| compound | space group | case | method | remark | result | measured |
|---|---|---|---|---|---|---|
| tetragonal SnZrBa2O6 | #123 | +2.4% biaxial strain in the (110) plane, other dimensions held | PBEsol | without LO-TO splitting | top zone-centre optical mode 712 1/cm | - |
| hexagonal ordered In0.25Al0.75N | #187 | - | HSE06@PBE | - | calculated band gap 3.21 eV | - |
| Na3LiZn2S4 | Imm2 | +1.6% uniaxial strain along [100] | PBEsol | - | electron effective mass m* 0.22 m_0 | - |
| B2 GdAg | - | - | LDA | - | volume per atom 22.7 A^3/atom | volume 24.76 Å³/atom (diffraction) |
| CdHgTe2 | P-6m2 | at 2 GPa | PBE | - | D_calc 7.047 g cm⁻³; ΔV/V -6.842 % | - |
| PbZn2PBi | P4mm | - | PET-OMAD-S (machine-learned potential) | - | formation enthalpy 0.10 eV atom⁻¹ | - |
| hexagonal boron nitride | - | +1% uniaxial strain along [1-100] | PBE0 | - | calculated direct band gap 5.519 eV | BN (hexagonal (layered), P63/mmc): smallest direct gap 6.42 eV (film, 300 K, photocurrent excitation spectroscopy) |
| zinc-blende ZnS | #216 | +2% uniaxial strain along [111] | PBEsol | - | lowest zone-center optical phonon frequency (negative if imaginary) 270.6 1/cm; ⟨ε∞⟩ 6.078; static refractive index n(0) averaged over directions 2.465 | unstrained ZnS (cubic, F-43m): electronic permittivity 5.13; unstrained ZnS (zincblende, F-43m): refractive index 2.36 (single crystal, n0) |
| cubic NiTi3Si8 | #221 | - | LAK | - | volume per atom 16.8 A^3/atom | - |
| BaCaZrTiO6 | F-43m | - | rigid-ion Morse (force field) | - | volume per atom 13.2 A^3/atom | - |
| triclinic SnAl2O5 | #2 | -0.8% biaxial strain in the (001) plane | PBE | - | volume per atom 10.9 A^3/atom | - |
| α-CsCl | Pm-3m | +1% biaxial strain in the (001) plane | revPBE | without LO-TO splitting | top zone-centre optical mode 65 1/cm | CsCl (Pm-3m): highest zone-centre phonon 101 cm⁻¹ (film, far-infrared transmission) |
| tetragonal Co4Mg17Ba2 | #121 | - | PBE | - | volume per atom 21.6 A^3/atom | - |
| hexagonal TlW3O9 | #183 | -2.4% biaxial strain in the (10-10) plane | PBEsol | - | electronic DOS in a window of about ±0.4 eV centered on the Fermi energy 0.140 states/eV per atom | - |
| MnFePtNi | Pmmm | +2.4% biaxial strain in the (010) plane | PBE | - | volume per atom 13.3 A^3/atom | - |
| orthorhombic PtCo2RuSi8 | #47 | - | PBEsol | - | volume per atom 13.8 A^3/atom | - |